{"formula": "fcc lithium metal", "case": "+2.4% biaxial strain in the (110) plane", "xc": "SevenNet-l3i5 (machine-learned potential)", "volume [Å³/atom]": 20.7, "observed": "unstrained Li (Fm-3m): volume = 21.35 Å³/atom (diffraction)"}